Simulation summary

Calculations on the (100) BeO₆Ta₂ surface in P4₂/mnm, tetragonal with r2SCAN meta-GGA yield an ionization energy of 8.06 eV.
Calculations on beta-NaFeO2-type GeN₂Zn (temperature: 300) with r2SCAN meta-GGA yield a r2SCAN-BTE phonon thermal conductivity at 300 K, maximised over all directions of 66.72 W m-1 K-1, an average LTC at 300 K excluding isotope scattering, from r2SCAN Boltzmann transport calculations of 68.91 W m-1 K-1, a τ_4ph⁻¹/τ_tot⁻¹ for heat-carrying modes (r2SCAN-BTE, T = 300 K) of 3.5 %, a MFP below which phonons contribute 50% of κ_lat at 300 K (r²SCAN, BTE) of 462.8 nm, a lattice thermal conductivity along the a axis at 300 K from the Boltzmann transport equation with r2SCAN of 61.66 W m-1 K-1 and a b-axis lattice thermal conductivity at 300 K from the Boltzmann transport equation with r2SCAN of 63.24 W m-1 K-1.
With r2SCAN meta-GGA, we obtain for the (011̄5) AlGa₂MnNi₄ surface in R3̄m, rhombohedral a workfunction of 4.42 eV.
With r2SCAN meta-GGA, we obtain for La₂O₅Si in P2₁/c, monoclinic a net magnetization of 0.00 Bohr magnetons per atom.
With DFT (PBEsol), we obtain for C₂MoTi in I4₁/amd, tetragonal a calculated density of 7.01 g/cm^3, a formation energy ΔE_cp relative to the most competing phases of 115 meV atom⁻¹ and a density of states at the Fermi level of 0.46 per eV per atom.
With HSE06 with spin-orbit coupling where it matters, averaged at 300 K, over all directions, we obtain for Cd₇Ga₃S₇Sb₃ in Pmm2, orthorhombic (carriers: holes) a direction-averaged hole mass from HSE06 of 0.23 mₑ.
Calculations on the (11-20) surface of LiGe2SbTe4 in R3m with r²SCAN+rVV10 yield a surface energy of 0.47 J m⁻².
Calculations on LaMgBiO in P4/nmm (temperature: 300) with r2SCAN meta-GGA yield a r2SCAN-BTE phonon thermal conductivity at 300 K, maximised over all directions of 4.75 W m-1 K-1, an average LTC at 300 K excluding isotope scattering, from r2SCAN Boltzmann transport calculations of 4.07 W m-1 K-1, a τ_4ph⁻¹/τ_tot⁻¹ for heat-carrying modes (r2SCAN-BTE, T = 300 K) of 7.2 %, a MFP below which phonons contribute 50% of κ_lat at 300 K (r²SCAN, BTE) of 19.1 nm, a lattice thermal conductivity along the a axis at 300 K from the Boltzmann transport equation with r2SCAN of 4.75 W m-1 K-1 and a b-axis lattice thermal conductivity at 300 K from the Boltzmann transport equation with r2SCAN of 4.75 W m-1 K-1.
Calculations on Br₃OTa in I4/mmm, tetragonal with r2SCAN meta-GGA yield a K_0 of 10 GPa.
Calculations on Ga₃HN₃Na in P3m1, trigonal with HSE06 hybrid DFT yield a theoretical minimum vertical gap between the valence and conduction bands of 2.70 eV, a calculated density of 4.90 g/cm^3 and a formation energy ΔE_cp relative to the most competing phases of 45 meV atom⁻¹.
Calculations on BaSr2Hf6N9 in P-3m1 with r2SCAN meta-GGA yield a calculated density of 10.27 g/cm^3, a formation energy ΔE_cp relative to the most competing phases of 16 meV atom⁻¹, an E_coh of 6.56 eV atom⁻¹ and a density of states at the Fermi level of 0.22 per eV per atom.
With anisotropic Eliashberg theory in PBEsol, we obtain for GaSnSr in P3m1, trigonal a superconducting transition temperature from anisotropic Eliashberg theory of 4.2 K.
With Boltzmann equation in the hybrid HSE06, we obtain for F₄KY in P4/mmm, tetragonal (temperature: 300) an average lattice thermal conductivity at 300 K (HSE06) of 4.4 W m-1 K-1, a κ_L along the lowest-κ direction at 300 K (HSE06, BTE) of 2.53 W m-1 K-1, a ratio of κ_L along the most conductive direction to that along the least conductive at 300 K (Boltzmann transport, HSE06) of 2.13, an average phonon linewidth as a percentage of frequency at 300 K from a BTE calculation at the HSE06 level of 4.60 % and a wave-like tunneling fraction of κ_L at 300 K from the Boltzmann transport equation with HSE06 of 8.00 %.
With a learned potential, harmonic, on a structure that the potential relaxed and DFT didn't, we obtain for Nb₅PbZr₂ in P4/mmm, tetragonal a frequency of the softest zone-centre optic mode with a machine-learning interatomic potential (negative when imaginary) of 45 cm^-1, a highest zone-centre mode wavenumber from an ML force field neglecting LO/TO splitting of 206 cm^-1, a minimum phonon frequency over cell-doubling q-points with a machine-learned interatomic potential (negative values denote imaginary frequencies) of 14 cm^-1, a most negative phonon frequency (MLIP, 0 if no imaginary modes) of 0 cm^-1, an upper limit of the phonon spectrum predicted by an ML potential of 211 cm^-1 and a first moment of the normalised phonon DOS from a machine-learned potential of 140 cm^-1.
Calculations on HfO₄Ti in P2₁/c, monoclinic with r2SCAN meta-GGA yield a cell volume per atom of 11.2 A^3/atom.
Calculations on BaKRb₄ in P4/mmm, tetragonal with r2SCAN meta-GGA yield a formation energy per atom of 0.04 eV atom⁻¹.
With HSE06 hybrid DFT, we obtain for ZnIn2As2I2 in Pmn21 a theoretical minimum vertical gap between the valence and conduction bands of 0.90 eV.
Calculations on Au₂Hg₃ in P4₁32, cubic with r2SCAN meta-GGA yield a calculated density of 15.83 g/cm^3, a formation energy ΔE_cp relative to the most competing phases of 119 meV atom⁻¹, an E_coh of 1.55 eV atom⁻¹ and a density of states at the Fermi level of 0.33 per eV per atom. As measured, Au2Hg3 (gold amalgam, isometric) has a density of 15.47 g/cm³.
With Boltzmann equation in r²SCAN, we obtain for Be₅Pt in F4̄3m, cubic (temperature: 300) a Tr(κ_L)/3 (r2SCAN, T = 300 K) of 20.34 W m-1 K-1, a smallest eigenvalue of the κ_L tensor at 300 K (r2SCAN-BTE) of 20.34 W m-1 K-1, a highest-to-lowest directional ratio of lattice thermal conductivity κ_l at 300 K obtained by solving the BTE with r2SCAN force constants of 1.00, a r2SCAN average phonon linewidth-to-frequency ratio at 300 K of 0.7 % and a Wigner coherence term as a fraction of the total lattice thermal conductivity at 300 K (r2SCAN, Boltzmann transport) of 1.63 %.
With r2SCAN meta-GGA, we obtain for AsK₃La₂S₂ in R3̄m, rhombohedral a formation energy per atom of -1.55 eV atom⁻¹.
With isotropic Eliashberg theory in r²SCAN, we obtain for RuTc in Pmma, orthorhombic (spin-orbit: if heavy) an isotropic Eliashberg T_c (r2SCAN, SOC-corrected where applicable) of 5.3 K.
With HSE06 hybrid DFT, we obtain for CsNbO₃ in R3̄, rhombohedral a cell volume per atom of 18.4 A^3/atom. When CsNbO3 (P21/c) is measured, the volume is 18.67 Å³/atom (diffraction).
Calculations on Ca₅O₁₆Rb₂₂ in Pm, monoclinic with r2SCAN meta-GGA yield a net magnetization of 0.00 Bohr magnetons per atom.
Calculations on CuF₄Sr in I4/mcm, tetragonal with r²SCAN+U yield a calculated density of 4.45 g/cm^3 and a formation energy ΔE_cp relative to the most competing phases of -9 meV atom⁻¹.